tetragonal Pt₂FeTa [#139], uud state / r2SCAN meta-GGA (remark: doubtful) / total energy with respect to the ferromagnetically initialised state: 108.8 meV per Fe atom
CoPt3 [Pm-3m], +1% uniaxial strain along [001], other dimensions held / WC / electronic density of states near the Fermi level (within about 0.2 eV): 1.402 states/eV per atom / mean Fermi speed: 3.274 10⁵ m/s / spin polarization near the Fermi level: -40.00 % / maximum atom-resolved spin moment: 1.891 Bohr magnetons / E_MCA (positive: easy axis, negative: easy plane): 0.037 meV per atom / MAE per unit volume (positive for easy-axis anisotropy): 0.423 MJ/m³ [expt.: Co0.25Pt0.75 (alloy, disordered fcc, Fm-3m): magnetic anisotropy constant = 0.25 MJ/m³ (perpendicular anisotropy energy, (111)-textured 200 Å-class film grown at 200 °C on Pt underlayer); unstrained CoPt3 (L1_2 ordered, Pm-3m): ordered moment = 1.64 μB (for Co, bulk, chemically ordered, polarized neutron scattering)]
orthorhombic Au₃Pd₃Mn₂ [#47] / DFT (PBEsol) / atomic volume: 15.3 Å³/atom
orthorhombic AlIn₃Sr₄ [#25], shear strain of +1.2% between the [100] and [001] directions / SCAN / electronic density of states near the Fermi level (within about 0.2 eV): 0.550 states/eV per atom
orthorhombic PbNi₄La [#65] / MACE-MPA-0 (machine-learned potential) (remark: without LO-TO splitting) / ω_max(Γ): 231 cm⁻¹
orthorhombic W₅Ta₇ [#65] / r2SCAN meta-GGA / electronic density of states near the Fermi level (within about 0.4 eV): 0.816 states/eV per atom
monoclinic PtHf₂Si₂ [#12] / r2SCAN+rVV10 / electronic density of states near the Fermi level (within about 0.2 eV): 0.412 states/eV per atom
LaRhPdSbAs [P4/nmm] / PET-OMat-S (machine-learned potential) / Voigt–Reuss–Hill shear modulus: 33.98 GPa / E_VRH: 92.32 GPa / elastic constant C11: 160.6 GPa / elastic constant C12: 72.28 GPa / elastic constant C13: 87.05 GPa / elastic constant C33: 166.1 GPa
orthorhombic Al₂PtCa [#63], lattice parameters set to BaPtAl₂ values / PBEsol+U+SOC / electronic density of states near the Fermi level (within about 0.2 eV): 0.518 states/eV per atom
cubic CoF₃ [#221] / DFT (PBEsol) / θ_D from the mean sound velocity: 516.9 K
KNp2Te6 [Immm], +2% biaxial strain in the (001) plane / MACE-MPA-0 (machine-learned potential) / atomic volume: 35.2 Å³/atom
beta-V₂Zn₂O₇, -4.5% biaxial strain parallel to (001) / r2SCAN meta-GGA (remark: doubtful) / hole effective mass m_h* harmonically averaged over directions: 2.137 m_e
triclinic AuKS₂O₈ [#2] / DFT (PBEsol) (remark: doubtful) / hole effective mass m_h* harmonically averaged over directions: 2.792 m_e
Mn4BC [P4/mbm] / HSE12s / electronic density of states near the Fermi level (within about 0.4 eV): 0.486 states/eV per atom
tetragonal WAs [#129] / r2SCAN meta-GGA / atomic volume: 15.7 Å³/atom
CsBH2F2 [P-4m2], Pmm2 order with 67% unlike pairs / optB88-vdW (remark: doubtful) / m_e*: 1.04 m_e
rhombohedral Al₃NiPt₂ [#160] / PET-OMat-S (machine-learned potential) / atomic volume: 16.8 Å³/atom
cubic MgFeMnV [#215] / PET-OMat-S (machine-learned potential) / formation enthalpy: 0.06 eV atom⁻¹
orthorhombic PtFe₇ [#47] / EAM (force field) / Voigt–Reuss–Hill shear modulus: 86.45 GPa / E_VRH: 226.7 GPa / VRH Poisson's ratio: 0.311 / longitudinal acoustic velocity (polycrystalline average): 5.488 km s⁻¹ / isotropic aggregate V_S: 2.874 km s⁻¹ / θ_D from the mean sound velocity: 422.6 K
tetragonal Ni₃Co₃IrMo [#115] / HSE06 hybrid DFT (remark: doubtful) / formation enthalpy: 0.00 eV atom⁻¹
cubic InCaF₆ [#225] / DFT (PBEsol) (remark: without LO-TO splitting) / ω_max(Γ): 528 cm⁻¹
rhombohedral Tl₃AsS₃ [#160], -1.6% biaxial strain parallel to (0001) / DFT (PBEsol) / atomic volume: 25.3 Å³/atom [expt.: unstrained Tl3AsS3 (R3m): volume = 26.41 Å³/atom (diffraction)]
monoclinic Pt₂NbSnSe₈ [#10] / DFT-LDA / electronic density of states near the Fermi level (within about 0.4 eV): 0.335 states/eV per atom
ZrSiC2 [R3m] / r2SCAN meta-GGA / atomic volume: 13.3 Å³/atom